DFT results

DFT (r2SCAN) predicts that Hf2ZrGe in Cmcm, no. 63 has a volume per atom of 20.7 Å³/atom.
DFT (r2SCAN) predicts that Mg4Pd2CuAu in R-3m, no. 166 has a volume per atom of 16.0 Å³/atom.
DFT (r2SCAN) predicts that NaBa3Pu2O9 in Cm has a volume per atom of 16.1 Å³/atom.
DFT (r2SCAN) predicts that MgPd2Zn2Ga2 in R-3m has a volume per atom of 15.7 Å³/atom.
DFT (r2SCAN) predicts that Mg3Rh4Ga in R-3m, no. 166 has a volume per atom of 14.3 Å³/atom.
DFT (r2SCAN) predicts that beta′-TaRu has a volume per atom of 15.7 Å³/atom. In the lab, it shows a volume of 15.96 Å³/atom (diffraction).
DFT (r2SCAN) gives ScTiRu2 in P4/mmm, no. 123 a volume per atom of 15.2 Å³/atom.
DFT (r2SCAN) gives Dy3Se4 in I-43d a volume per atom of 23.1 Å³/atom.
DFT (r2SCAN) predicts that Ta4W3Mn in P4/mmm, no. 123 has a volume per atom of 16.2 Å³/atom.
r2SCAN+rVV10 gives C13H16O3Si in Cc, no. 9 a volume per atom of 9.2 Å³/atom.
DFT (r2SCAN) gives La2Pd2AsPO2 in P4mm, no. 99 a volume per atom of 18.3 Å³/atom.
r2SCAN+rVV10 gives LiTlPb2Br6 in R3 a volume per atom of 33.6 Å³/atom.
DFT (r2SCAN) predicts that EuAuAl in Pnma, no. 62 has a volume per atom of 22.4 Å³/atom.
DFT (r2SCAN) predicts that Zr3TaRu4 in Pmmm, no. 47 has a volume per atom of 16.9 Å³/atom.
r2SCAN+U gives Li3Mg2MoO6 in C2/m, no. 12 a volume per atom of 9.3 Å³/atom.
DFT (r2SCAN) gives Hf5Sn2 in Cmcm a volume per atom of 22.4 Å³/atom.
r2SCAN+rVV10 gives CuInTe2 in R3m, no. 160 a volume per atom of 29.7 Å³/atom. Measurements on CuInTe2 (I-42d) find a volume of 29.33 Å³/atom (diffraction).
DFT (r2SCAN) predicts that YZrMn17 in P1, no. 1 has a volume per atom of 15.9 Å³/atom.
DFT (r2SCAN) gives La3AgIn2 in P-3m1, no. 164 a volume per atom of 30.2 Å³/atom.
DFT (r2SCAN) gives NiPt in Pmmn, no. 59 a volume per atom of 13.2 Å³/atom.
r2SCAN+rVV10 gives β-Hg(IO3)2 a volume per atom of 15.5 Å³/atom. Experiment gives Hg(IO3)2 (P21) a volume of 15.78 Å³/atom (diffraction).
DFT (r2SCAN) predicts that YSc4In5 in P4/mmm has a volume per atom of 23.1 Å³/atom.
DFT (r2SCAN) gives RbLiZn3O4 in Cm, no. 8 a volume per atom of 12.6 Å³/atom.
DFT (r2SCAN) predicts that WMo6Cr in P4/mmm, no. 123 has a volume per atom of 15.2 Å³/atom.
r2SCAN+rVV10 predicts that C6H9ClN4O5 in P-1, no. 2 has a volume per atom of 9.3 Å³/atom. When it is measured, the volume is 10.11 Å³/atom (223 K, diffraction).
DFT (r2SCAN) gives SrPd4B in Pnma, no. 62 a volume per atom of 16.7 Å³/atom.
DFT (r2SCAN) gives CuTaTe2 in P21/m, no. 11 a volume per atom of 22.4 Å³/atom.
r2SCAN+rVV10 gives CsYSn2Cl8 in P-1 a volume per atom of 31.0 Å³/atom.
DFT (r2SCAN) gives Ca2Cu3ZnGa4 in P-4m2, no. 115 a volume per atom of 17.7 Å³/atom.
DFT (r2SCAN) gives Y2FeAl4Ge2 in I4/mmm, no. 139 a volume per atom of 18.6 Å³/atom.
DFT (r2SCAN) predicts that PdPt3As in Cmcm, no. 63 has a volume per atom of 16.2 Å³/atom.
r2SCAN+rVV10 predicts that CH3Cl3Sn in Pnma has a volume per atom of 19.1 Å³/atom. Experiment gives it a volume of 20.38 Å³/atom (293 K, diffraction).